First-principles data

compound  space group  system  theory  remark  result  measured
B1 NaH  -  +1.2% axial strain in the [001] direction  PBE+D3(BJ)  -  static dielectric constant 8.9  -
BaCdF2Cl2  R-3m, #166  -  PET-MAD-S 1.6+D3(BJ) (machine-learned potential)  -  elastic tensor component C11 -10.42 GPa; elastic tensor component C12 73.82 GPa; elastic tensor component C13 32.19 GPa; elastic tensor component C33 53.36 GPa; elastic tensor component C44 -16.59 GPa  -
CO2  P6422  -  GGA-PBEsol  -  average volume per atom 8.1 Å3/atom  CO2 (Pa-3): volume = 14.82 Å³/atom (150 K, diffraction)
GeBi2Sb2Te7  P3m1  -  PBE0@PBE  doubtful: the step to a band edge, which was taken from another method's bands, may not hold here  theoretical electronic band gap 0.91 eV  -
tetragonal LaNbO4  -  at 6 gigapascals  GGA-PBE  -  average volume per atom 13.7 Å3/atom  LaNbO4 (C2/c) at ambient pressure: volume = 13.85 Å³/atom (diffraction)
HfZrPtSe6  P3m1, #156  -  r²SCAN  doubtful: it includes the strain energy of another functional's geometry  formation energy -1.18 eV per atom  -
hexagonal CdTe  P63mc, #186  +0.5% axial strain in the [1-100] direction  PBE0@PBE  -  theoretical smallest direct gap 2.227 eV  CdTe (P63mc): band gap = 1.47 eV (film, UV-Vis absorption)
Hf4C3N  R-3m, #166  ε_biax = -2.4% in the (11-20) plane  PET-OMat-S (machine-learned potential)  -  E_strained − E_unstrained 24.52 meV per atom; average in-plane stress (tensile positive) -13.86 GPa  -